Computed values

## InAgSiSe$_4$ (space group I$\bar{4}$)
PET-MAD-S 1.6 (machine-learned potential) results
remark: without LO-TO splitting
ω$_{max}$(Γ): 405 1/cm

## ZnCuTi$_4$ (space group P4/mmm)
HSE results
remark: without LO-TO splitting
ω$_{max}$(Γ): 304 1/cm

## Au$_2$Ta (space group P6$_3$/mmc)
r2SCAN+SOC results
V/N: 17.4 Å^3/atom

## Zn$_2$Pb$_2$SSe$_3$ (space group R3m)
r²SCAN results
electron effective mass m*: 0.74 m0

## Cs2AgBiBr6 (space group Fm-3m)
GGA-PBEsol results
remark: without LO-TO splitting
ω$_{max}$(Γ): 175 1/cm
observed: highest zone-centre phonon 175 cm⁻¹ (single crystal, Raman spectroscopy at 532 nm)

## SnCl3Br (space group Pmn21)
MACE-MPA-0+D3(BJ) (machine-learned potential) results
wavenumber of the lowest-lying optical phonon at the Brillouin zone centre (negative if imaginary): 24.13 1/cm

## AlB2-type CrB2 (space group P6/mmm), +2.25% shear strain between [1-100] and [11-20]
r2SCAN+SOC results
magnetization M: 0.67 μ_B/atom

## K$_3$SeO$_4$H (space group P$\bar{4}$3m)
MACE-MPA-0 (machine-learned potential) results
G$_{VRH}$: 11.78 GPa
E$_{VRH}$: 29.05 GPa
elastic stiffness constant C$_{11}$: 34.39 GPa
elastic stiffness constant C$_{12}$: 10.04 GPa
elastic stiffness constant C$_{44}$: 11.52 GPa
Poisson's ratio (Voigt–Reuss–Hill average): 0.233

## Cd$_3$Mg$_2$Te$_5$ (space group R3m), -3% biaxial strain in the (10-10) plane, other dimensions held
DD-r2SCANH results
calculated min. direct gap: 2.483 eV
observed: Cd0.6Mg0.4Te (alloy, F-43m): band gap 2.35 eV (film, 5 K)

## zinc-blende AlAs (space group F$\bar{4}$3m), +1% biaxial strain in the (111) plane
PBEsol on HSE06 bands+SOC results
orientation-averaged electron mobility at room temperature: 434.8 cm²/(V s)
average electron mobility in the strained plane at room temperature: 456.6 cm²/(V s)
μ$_e$ at room temperature (⊥ strained plane): 391.3 cm²/(V s)
directionally averaged hole mobility at room temperature: 285.3 cm²/(V s)
300 K average hole mobility in the plane of the applied strain: 142.8 cm²/(V s)
p-type carrier mobility at room temperature, perpendicular to the plane of applied strain: 570.2 cm²/(V s)
observed: unstrained AlAs (F-43m): hole mobility 200 cm²/(V s) (291 K); unstrained AlAs (cubic, F-43m): electron mobility 180 cm²/(V s) (300 K)

## Zr$_2$MgO$_5$ (space group Cmcm)
DFT-LDA results
remark: doubtful: it includes the strain energy of another functional's geometry
E$_f$: -3.61 eV/atom

## AuHf (space group P4/mmm)
GGA-PBEsol results
basal-plane resistivity due to electron-phonon scattering at room temperature: 19.52 μΩ·cm
c-axis resistivity due to electron-phonon scattering at room temperature: 24.54 μΩ·cm
λ: 0.825
electron mean free path λ (300 K): 3.371 nm

## Pb$_2$Si$_3$Ge$_5$ (space group R3m)
MVS results
density of states within about 0.2 eV of the Fermi energy: 0.054 states/eV per atom

## TaN (space group P-62m), -0.8% biaxial strain in the (0001) plane
r²SCAN results
V/N: 11.2 Å^3/atom
observed: unstrained TaN (P-62m): volume 11.34 Å³/atom (diffraction)

## 2H-AlCuO$_2$ (space group P6$_3$/mmc), -1.2% biaxial strain in the (11-20) plane
r²SCAN results
wavenumber of the lowest-lying optical phonon at the Brillouin zone centre (negative if imaginary): 69.89 1/cm
average ε$_∞$: 5.265
long-wavelength refractive index n$_∞$ averaged over polarisation directions: 2.295
observed: unstrained AlCuO2 (R-3m): electronic permittivity 5.1 (single crystal, in the basal plane, fit to refractive-index dispersion from interference fringes)

## Co$_2$MgP$_2$ (space group I4/mmm)
r²SCAN results
wavenumber of the lowest-lying optical phonon at the Brillouin zone centre (negative if imaginary): 177.4 1/cm